Calculated properties

thorium sesquiselenide (Pnma, no. 62) / r2SCAN+rVV10 / volume 26.1 Å3/atom
clinopyroxene MgGeO3 (C2/c) / DFT-r2SCAN / volume 10.9 Å3/atom [experiment: volume = 10.88 Å³/atom (293 K, diffraction)]
Rb3TaO4 (Pnma) / Boltzmann equation in r2SCAN / average phonon broadening relative to mode frequency at room temperature from the BTE with the r2SCAN functional 14.29 %
InS3Si (P-31m, no. 162) / DFT-HSE06 (remark: without LO-TO splitting) / highest phonon wavenumber at q = 0 (without LO–TO splitting) 603 cm⁻¹
InS3Sb (20-1) (P21/m, no. 11) / r2SCAN+rVV10 / surface energy 0.38 J m⁻²
Tl2Mn3Te6 (C2/m) / DFT-r2SCAN / magnetization M 1.02 Bohr magnetons per atom
FFeO3Se (P21/c, no. 14) / r2SCAN+U / formation energy per atom -1.53 eV/atom
G-type lanthanum disilicate (10-2) / DFT-r2SCAN / surface energy 0.81 J m⁻²
AsSbSe3 (Pnma, no. 62) / HSE06+D3 / calculated direct gap Eg^dir 0.96 eV / calculated density 5.95 g/cc / energy relative to competing phases 19 meV per atom
chalcopyrite silver gallium telluride, gap: HSE06, wavelength: 440, thickness: 500 / r2SCAN with independent particles and HSE06's gap, at long wavelengths / index of refraction n(λ → ∞) at the independent-particle level 3.03 / independent-particle birefringence Δn in the long-wavelength limit 0.001 [experiment: refractive index = 3.3 (chalcopyrite), size of the birefringence = 0.038 (at 1300 nm)]
HgNiO2 (R-3m) / DFT-r2SCAN / volume 12.7 Å3/atom
LiBiPd2O4 (P4/nmm) / DFT-HSE06 / volume 13.2 Å3/atom [experiment: volume = 13.00 Å³/atom (diffraction)]
Cs2SiSe4 (C2/m) / DFT-HSE06 / calculated VBM–CBM gap 2.93 eV
O6SrW2 (Pnma, no. 62) / r2SCANh / calculated density 7.81 g/cc / energy relative to competing phases 82 meV per atom
Nb4Ru (C2/m), (100) surface / DFT-r2SCAN / surface energy 2.61 J m⁻²
As4NaRh6 (P-6m2, no. 187) / r2SCAN, for the best-conducting or the mean polarisation (remark: above a zero of ε1 at 0.44 eV that is too damped to count) / lowest plasmon resonance energy (max-conductivity or avg. polarization) 19.84 eV
GeNiO3 (R-3, no. 148) / r2SCAN+U (remark: without LO-TO splitting) / highest phonon wavenumber at q = 0 (without LO–TO splitting) 707 cm⁻¹
Ga2O5Ti (Pnma, no. 62) / DFT-r2SCAN / volume 10.3 Å3/atom
NaMgSb (P4/nmm), temperature: 300 / DFT-HSE06 / lattice thermal conductivity along the most conductive direction at room temperature from the Boltzmann transport equation with HSE06 2.62 W/mK / orientation-averaged phonon thermal conductivity at room temperature excluding phonon-isotope scattering (BTE with the HSE06 hybrid functional) 2.30 W/mK / fractional four-phonon scattering rate Γ4/Γ_tot of heat-carrying phonons at room temperature from the HSE06 Boltzmann transport equation (BTE) 17.8 % / Λ at κ_cum/κL = 0.5 (HSE06 phonon BTE, 300 K) 16.1 nm / a-axis lattice thermal conductivity at room temperature (BTE, HSE06) 2.62 W/mK / lattice thermal conductivity along the b axis at room temperature from the Boltzmann transport equation with HSE06 2.62 W/mK
ScCrAsO6 (Cc), temperature: 300, mass of: As, mass: 121.8 / Boltzmann equation in r2SCAN+U, with As's mass set to 121.8 (remark: without scattering by spins) / average lattice thermal conductivity at room temperature (BTE, r2SCAN+U) with the atomic mass of one element changed 9.54 W/mK / κL along the highest-κL direction with one element's mass modified (BTE, r²SCAN+U, 300 K) 11.03 W/mK / minimum over directions of the lattice thermal conductivity κl at room temperature from r2SCAN+U Boltzmann transport with mass substitution on one element 7.25 W/mK / r²SCAN+U Boltzmann-transport phonon thermal conductivity anisotropy factor (maximum/minimum) at room temperature with one element's atomic mass altered 1.52 / average κL without isotope scattering at room temperature (r2SCAN+U BTE, one element's mass changed) 9.55 W/mK / κ_lat(300 K) along the a axis from the BTE with r2SCAN+U force constants and mass substitution on one element 11.01 W/mK
In2P4SnZn (I-4, no. 82) / DD-r2SCANH with spin-orbit coupling / calculated VBM–CBM gap 1.51 eV
Mg2OSe (Pmmn, no. 59) / DFT-r2SCAN / calculated density 3.95 g/cc / energy relative to competing phases 71 meV per atom / cohesive energy (E_coh) 4.35 eV/atom
CSe2Ti6 (C2/m, no. 12) / DFT-r2SCAN / magnetization M 0.00 Bohr magnetons per atom
Li2Mn3O28P9 (P-1, no. 2) / r2SCAN+U / shear modulus G 45 GPa / modulus of elasticity in tension 115 GPa